Computed values

According to GGA-PBEsol, Ga4B3P7 (space group R3) has a cell volume per atom of 15.9 Å3/atom.
According to HSE06 hybrid DFT, Y2Pd2In (space group P4/mbm) has a cell volume per atom of 22.1 Å3/atom.
According to r2SCAN meta-GGA, BaCaN4 (space group C2) has a cell volume per atom of 15.5 Å3/atom.
According to PET-OMat-S (machine-learned potential), Fe4Ir (space group I4/m) ((100)-plane biaxial strain: +2.4%) has a cell volume per atom of 12.7 Å3/atom.
According to PET-OMat-S (machine-learned potential), Ba2VO3H (space group Immm) (at 6 GPa) has a cell volume per atom of 14.8 Å3/atom.
At the r2SCAN+D3(BJ) level, monoclinic vanadium ditelluride ((010)-plane biaxial strain: +1%) shows a cell volume per atom of 24.6 Å3/atom.
At the GGA-PBEsol level, In4BiS3 (space group I4/mmm) (pressure: 6 GPa) shows a cell volume per atom of 22.1 Å3/atom.
At the PET-OMAD-S (machine-learned potential) level, AlInSe2 (space group R3m) shows a cell volume per atom of 22.5 Å3/atom.
At the PET-OMat-S (machine-learned potential) level, LaInWO6 (space group P312) shows a cell volume per atom of 14.8 Å3/atom.
According to GGA-PBEsol, AgGa3AsPSe2 (space group P2) (Pmm2 ordered phase) has a cell volume per atom of 22.8 Å3/atom.
According to MACE-MPA-0 (machine-learned potential), YCo3 (space group R-3m) (+0.8% axial strain in the [0001] direction) has a cell volume per atom of 14.7 Å3/atom. In the lab, unstrained YCo3 (R-3m) shows a volume of 14.77 Å³/atom (diffraction).
According to WC, Li2CdSiS2Te2 (space group C2) has a cell volume per atom of 24.6 Å3/atom.
According to Stillinger-Weber (force field), Cd7STe6 (space group R3m) ((0001)-plane biaxial strain: +0.5%) has a cell volume per atom of 32.8 Å3/atom.
According to GGA-PBEsol, Mg2La3YO8 (space group Amm2) has a cell volume per atom of 12.9 Å3/atom.
According to PET-OMat-S (machine-learned potential), YTiGe (space group I4/mmm) has a cell volume per atom of 21.1 Å3/atom. When it is measured, the volume is 20.85 Å³/atom (diffraction).
At the PET-OMat-S (machine-learned potential) level, magnesium telluride (space group P4_2/mnm) (+1% axial strain in the [100] direction) shows a cell volume per atom of 36.1 Å3/atom. When unstrained MgTe (P63mc) is measured, the volume is 33.00 Å³/atom (diffraction).
According to PET-OMat-S (machine-learned potential), CoPt6Ni5 (space group Cmmm) has a cell volume per atom of 13.3 Å3/atom.
At the HSE06 hybrid DFT level, Cd2Hg2Te3S (space group P1) shows a cell volume per atom of 32.7 Å3/atom.
At the r2SCAN meta-GGA level, TaNbAu6Zn4 (space group P4/mmm) (at 5 GPa) shows a cell volume per atom of 15.8 Å3/atom.
At the r2SCAN+D3(BJ) level, Sn3S2Se2Te2 (space group P-3m1) (P3m1 order with 17% unlike pairs) shows a cell volume per atom of 27.1 Å3/atom.
According to PET-MAD-S 1.6 (machine-learned potential), B20 PtAl (space group P213) (-2.4% uniaxial strain along [001]) has a cell volume per atom of 14.4 Å3/atom.
At the r2SCAN meta-GGA level, Sr2ZnBN3 (space group P4/mmm) shows a cell volume per atom of 15.8 Å3/atom.
At the r2SCAN meta-GGA level, LaSc3O6 (space group Imm2) shows a cell volume per atom of 12.6 Å3/atom.
At the OFR2 level, Zr6AuSn (space group Pm-3) shows a cell volume per atom of 21.0 Å3/atom.